PBE run on Ca4Hf3ZrS12 (space group Pm, monoclinic), neutral vacancy on the S sublattice (site 10 of 12), cell size N_atoms = 40 (remark: doubtful: the moment doesn't fit the electron count, so bands are partly filled on this k-mesh) finished: net spin magnetisation per cell = 0.590 μB, maximum spin magnetic moment on a single atom = 0.155 μB
MACE-MPA-0 (machine-learned potential) run on CoMnP (space group Pnma) finished: E_form = -0.7 eV per atom
PBEsol run on Ga3AlAs3Sb (010) surface (space group Cm, monoclinic), t_film = 10.2 Å finished: mean nearest-neighbour (NN) spacing = 2.473 Å, slab thickness between the outermost nuclei = 9.073 Å, shortest nearest-neighbor distance = 2.430 Å
HSE06@PBE run on GaAlS3 (001) surface (space group C2/m, monoclinic), t_film = 13.8 Å finished: calculated bandgap = 2.4 eV
HSE06@PBE run on AlBPN (space group Pmc21, orthorhombic) finished: calculated bandgap = 1.5 eV
WC run on HfW2NbO8 (space group P2/m, monoclinic), neutral vacancy on the W sublattice, cell size N_atoms = 24 finished: density of states within about 0.4 eV of the Fermi energy = 0.309 states/eV per atom
HSE06@PBE run on GeO2 (space group P43212), (001) surface, 5.5 Å film finished: calculated smallest valence-to-conduction band gap at the same k-point = 3.736 eV [experiment: bulk GeO2 (rutile, P42/mnm): band gap = 4.68 eV (10 K, optical absorption)]
PET-OMAD-S (machine-learned potential) run on TaNbGa6 (space group C2/m) finished: Hill-averaged shear modulus G_H = 64.95 GPa, Hill-averaged Young's modulus = 166.7 GPa
SevenNet-l3i5 (machine-learned potential) run on Se2SiO6 (space group P21/c, monoclinic) finished: average volume per atom = 14 Å3/atom
PBE+D3 run on MgCdZnTe3 (space group P3m1, trigonal) finished: hole effective mass (harmonic mean over directions) = 0.235 mₑ
SCAN run on NaAlGe (space group P4/nmm), (100) surface, 10.5 Å film (remark: doubtful: it includes the strain energy of another functional's geometry) finished: E_surf = 0.7 J/m2
MACE-MPA-0 (machine-learned potential) run on Sr2InSbN4 (100) surface (space group C2/m, monoclinic), t_film = 11.6 Å finished: E_surf = 1.2 J/m2
PET-OMat-S (machine-learned potential) run on ordered GeS0.2Te0.8 (space group Cm, monoclinic) finished: average volume per atom = 27 Å3/atom
PBE+D3(BJ) run on ordered W0.5Mo0.5S2 (space group P-3m1, trigonal), Sb substituting for Mo, substituted fraction x = 1/8 finished: substitution energy = 5.6 eV
HSEsol run on ordered Zr0.5Ti0.5O2 (001) surface (space group P2/c, monoclinic), t_film = 5.2 Å finished: calculated smallest valence-to-conduction band gap at the same k-point = 4.665 eV [experiment: bulk Zr0.5Ti0.5O2 (alloy, Pbcn): band gap = 3.65 eV (diffuse reflectance at room temperature)]
PET-MAD-S 1.6 (machine-learned potential) run on HfNbO4 (space group Pc) finished: Θ_D (elastic) = 503.8 K
PBE+D3 run on orthorhombic SrSnO3 (001) surface (space group Pnma, orthorhombic), t_film = 5.8 Å (remark: doubtful: it includes the strain energy of another functional's geometry) finished: E_surf = 1.1 J/m2
PBE+rVV10L run on t-HfO2 (100) surface, t_film = 7.2 Å finished: electron affinity χ = 2.2 eV [experiment: HfO2 (phase not stated): electron affinity = 2.7 eV]
r2SCAN run on Sn5Ge3Si2 (space group R3m) finished: E_form = 0.1 eV per atom
LDA run on Cr5Te8 (space group C2/m), Ti substituting for Cr (7-fold site), 1 in 10 finished: density of states within about 0.4 eV of the Fermi energy = 0.536 states/eV per atom, spin polarization ratio near the Fermi energy = 14.78 %, net spin magnetisation per cell = 14.08 μB, maximum spin magnetic moment on a single atom = 2.614 μB
r2SCAN run on ordered NiP0.5As0.5 (11-20) surface (space group P-6m2, hexagonal), t_film = 3.5 Å finished: E_vac − E_F = 4.9 eV
PET-OMat-S (machine-learned potential) run on GeSb2SeTe3 (space group R3m, rhombohedral) (remark: doubtful: it includes the strain energy of another functional's geometry) finished: E_form = -0.1 eV per atom
MACE-MPA-0 (machine-learned potential) run on ordered Mg0.8Zn0.2O (space group C2/m, monoclinic) (remark: without LO-TO splitting) finished: highest phonon wavenumber at q = 0 (without LO–TO splitting) = 546 cm^-1
PET-OMat-S (machine-learned potential) run on ZnS (space group Cm), Cl substituting for S (site 4 of 5), 1 in 15 finished: substitution energy = 0.7 eV
PBEsol run on Ni2MnAl (space group P4/mmm, tetragonal) finished: density ρ = 7.090 g/cm3, mean nearest-neighbour (NN) spacing = 2.504 Å, mean bond length at the Al site for 8-fold coordination = 2.504 Å, mean bond length at the Mn site for 8-fold coordination = 2.504 Å
PBEsol run on marcasite-type CuSe2 (100) surface, t_film = 7.5 Å finished: E_vac − E_F = 5.0 eV
PET-MAD-S 1.6 (machine-learned potential) run on Ge3CSi12 (space group R3) finished: mixing enthalpy with respect to R-3 GeSi3 and R-3 CSi3 = 48.93 meV per atom
PBE+D3(BJ) run on Ag4Al3GaO4Se4 (space group R3m, rhombohedral) (remark: doubtful) finished: density of states within about 0.4 eV of the Fermi energy = 0.239 states/eV per atom
r2SCAN run on GeSi3C3Sn (space group R3m), (11-20) surface, 8.4 Å film (remark: doubtful: it includes the strain energy of another functional's geometry) finished: E_surf = 1.0 J/m2
PBE run on HfGeO4 (100) surface (space group I-4m2, tetragonal), t_film = 3.8 Å (remark: doubtful: it includes the strain energy of another functional's geometry) finished: E_surf = 0.8 J/m2
MACE-MPA-0 (machine-learned potential) run on HfZrNb2O8 (space group P422), neutral Nb vacancy, 24-atom cell, from the pure elements finished: energy of formation = 2.6 eV
PBEsol run on Cd, (111)-cut slab, around 13 Å in thickness finished: density of states within about 0.2 eV of the Fermi energy = 0.356 states/eV per atom